Computed values

Cu3SbSe4 in I-42m; r2SCAN+rVV10; isotropic shear modulus 23.3 GPa; isotropic Young's modulus 62.8 GPa; isotropic Poisson's ratio 0.348; elastic constant C11 88.7 GPa; elastic constant C12 59.4 GPa; elastic constant C13 59.1 GPa [experiment: shear modulus 19 GPa (298 K), Young's modulus 53 GPa (298 K), Poisson's ratio 0.3 (polycrystal, 96.6% dense, 295 K, from measured sound velocities)]
wurtzite indium(III) nitride in P6_3mc; r²SCAN; isotropic shear modulus 56.7 GPa; isotropic Young's modulus 150 GPa; isotropic Poisson's ratio 0.321; elastic constant C11 224 GPa; elastic constant C12 110 GPa; elastic constant C13 91.5 GPa [experiment: C12 104 GPa (298 K); InN (P63mc): C11 225 GPa (film, grazing-incidence inelastic x-ray scattering), C13 108 GPa (film, grazing-incidence inelastic x-ray scattering)]
perovskite sodium manganese trifluoride; GGA-PBEsol; isotropic shear modulus 26.1 GPa; isotropic Young's modulus 69.1 GPa; isotropic Poisson's ratio 0.321; elastic constant C11 115 GPa; elastic constant C12 44.4 GPa; elastic constant C13 53.3 GPa
spinel tin(IV) nitride in Fd-3m; r2SCANh; isotropic shear modulus 112 GPa; isotropic Young's modulus 284 GPa; isotropic Poisson's ratio 0.262; elastic constant C11 298 GPa; elastic constant C12 148 GPa; elastic constant C13 148 GPa [experiment: shear modulus 64 GPa (γ, spinel, nanoindentation)]